Computed values

CoHMnNiO6 (Pmn21)
functional: DFT-r2SCAN
formation energy per atom: -1.3 eV/atom

BaBiFS2 (Pmn21)
functional: DFT-r2SCAN
ion-clamped dielectric constant (r²SCAN): 7.18

MnZr3N5 (P4/m)
functional: DFT-r2SCAN
density: 5.58 g cm⁻³
energy above the lowest-energy combination of other phases: 68 meV per atom
crystal binding energy relative to isolated atoms: 6.38 eV/atom

Sb2Se5W (P1)
functional: r2SCAN+rVV10
density: 6.35 g cm⁻³
energy above the lowest-energy combination of other phases: 47 meV per atom
crystal binding energy relative to isolated atoms: 3.80 eV/atom

BaSnTe6Tl8 (I4/m)
functional: r2SCAN+rVV10
formation energy per atom: -0.6 eV/atom

Ge2Ru3 (P21/m)
functional: DFT-r2SCAN
formation energy per atom: -0.1 eV/atom

Ba4O18Sn3Sr2Tc3 (P-1)
functional: DFT-HSE06
largest atomic magnetic moment: 1.60 μB
magnetization: 0.00 T

Cs2Au3 (Immm)
functional: DFT-r2SCAN
center of gravity of the occupied Au d-projected DOS: -4.05 eV

rutile-type O2Zr
functional: r2SCAN+rVV10
net magnetization: 0.0 Bohr magnetons per atom

AuInMgS2 (P4mm)
functional: r2SCAN+rVV10
average volume per atom: 22 Å³/atom

CdFeO3(001) slab (Pnma)
functional: DFT-r2SCAN
specific surface energy: 0.9 J/m2

LaPtPO (C2/c)
functional: r2SCAN+rVV10
net magnetization: 0.0 Bohr magnetons per atom

RbBaLuSeO6 (F-43m)
functional: DFT-HSE06
computed energy band gap: 3.5 eV

Cu2O5Y2 (P21/m)
functional: r2SCAN+U
formation energy per atom: -2.5 eV/atom
observed: Cu2O5Y2 (Pna21): formation enthalpy -2210 kJ/mol (powder, 298.15 K)

AlMn2Sc (I4/mmm)
functional: DFT-r2SCAN
formation energy per atom: -0.2 eV/atom

MgSe4Y2(10-3) slab (C2/m)
functional: r2SCAN+rVV10
IP: 6.2 eV

CoCrSi4ThY(001) slab (Pmmn)
functional: DFT-r2SCAN
specific surface energy: 1.7 J/m2

CGeSn (P-3)
functional: DFT-r2SCAN
formation energy per atom: 0.1 eV/atom

C4RhSc3(112) slab (Immm)
functional: DFT-r2SCAN
specific surface energy: 1.5 J/m2

Co3FeNi4Si4 (P63/mmc)
functional: DFT-r2SCAN
density: 7.46 g cm⁻³
energy above the lowest-energy combination of other phases: 135 meV per atom
crystal binding energy relative to isolated atoms: 5.03 eV/atom
N(EF): 0.54 per eV per atom

Mn2WO7 (C2/m)
functional: r2SCAN+U+rVV10
formation energy per atom: -1.9 eV/atom

BiO6V3 (P21/c)
functional: r2SCAN+U+rVV10
computed lowest direct bandgap: 1.13 eV

AsSbZr (Pnnm)
functional: DFT-r2SCAN
average volume per atom: 22 Å³/atom

As2Be2Mn2Te10Zn9 (P42/nmc)
functional: r2SCAN+rVV10
average volume per atom: 25 Å³/atom